Calculated properties

IrCo5 [P-62m] was studied in LDA (VWN), where its magnetic moment equals 1.23 μB per atom. NiZrO3 [R-3] (on the lattice of NiTiO3) was studied in DFT-PBEsol, where its magnetic moment equals 0.40 μB per atom. Within DFT (LDA), DyLi2Pb [No. 225] is found to have a magnetic moment of 1.27 μB per atom. Co3Ni2Pd2 [No. 160] ((11-20)-plane biaxial strain: -3%, cell clamped out of plane) was studied in DFT (r2SCAN), where its magnetic moment equals 1.09 μB per atom. Within BEEF-vdW, Mn5Sn2Si [Cmmm] is found to have a magnetic moment of 0.37 μB per atom. Mn3Si4 [No. 139] (ferromagnetic order) was studied in DFT-PBEsol, where its magnetic moment equals 0.05 μB per atom. Within hybrid DFT (HSE06), Co5CuNi2 [No. 65] (in the Pt2Co5Cu lattice) is found to have a magnetic moment of 1.46 μB per atom. Pd5Ni7 [Cmmm] (on the lattice of Co5Ni7) was studied in hybrid DFT (HSE06) (remark: doubtful: the cell isn't fully relaxed), where its magnetic moment equals 0.67 μB per atom. Cr4ZnGa [P4/nmm] was studied in DFT-PBEsol (remark: not the ground state; doubtful), where its magnetic moment equals 0.01 μB per atom. Within DFT (r2SCAN), AlMnPb [No. 129] is found to have a magnetic moment of 0.94 μB per atom. Within DFT (r2SCAN), Fe5Ge2 [Ibam] (+2% biaxial strain in the (001) plane, other dimensions held) (remark: doubtful: it relaxed to a cell whose proportions differ from the given one's by over 8%) is found to have a magnetic moment of 1.89 μB per atom. Within BLYP, Rb2IrCl2Br4 [I4/mmm] (remark: doubtful: the smearing may have much effect on the result) is found to have a magnetic moment of 0.07 μB per atom. Within DFT (r2SCAN), CuGe2MnSr [No. 22] (ordered, space group I-4m2) is found to have a magnetic moment of 0.80 μB per atom. CoCuIn2Ni2 [No. 156] ((0001) plane strained biaxially by +3%) was studied in DFT (LDA), where its magnetic moment equals 0.09 μB per atom. LiNi2 [No. 74] was studied in hybrid DFT (HSE06), where its magnetic moment equals 0.44 μB per atom. Within HISS, NaCrHfTe4 [Cm] (spins ferromagnetic) is found to have a magnetic moment of 0.43 μB per atom. C12H14MnN4O14 [No. 2] (at a pressure of 1 GPa) was studied in PBE0-1/3, where its magnetic moment equals 0.11 μB per atom. CeInZn [No. 194] ((11-20)-plane biaxial strain: +2.25%, cell clamped out of plane) was studied in hybrid DFT (HSE06) (remark: doubtful: the cells may be in different spin or electronic states, so their differences needn't come from the stated change), where its magnetic moment equals 0.47 μB per atom. Within MVS, AlFe3Mn4 [No. 71] is found to have a magnetic moment of 2.23 μB per atom. La2MnPt3As4 [P-4m2] (spins alternating (100) planes) was studied in DFT (r2SCAN), where its magnetic moment equals 0.00 μB per atom. FePtNi14 [Amm2] (-2.25% biaxial strain in the (100) plane) was studied in HISS, where its magnetic moment equals 0.94 μB per atom. Within WC, CdO3V [No. 140] is found to have a magnetic moment of 0.19 μB per atom. Experiment gives CdO3V (Pnma) a net moment of 0.2 μB/atom (roughly, at 2 K, by SQUID magnetometry, on a polycrystal). Within TASK, CsK2MnS4 [No. 121] is found to have a magnetic moment of 0.25 μB per atom. Within DFT-PBEsol, TaTi2 [No. 227] (in the TaV2 lattice) is found to have a magnetic moment of 0.00 μB per atom.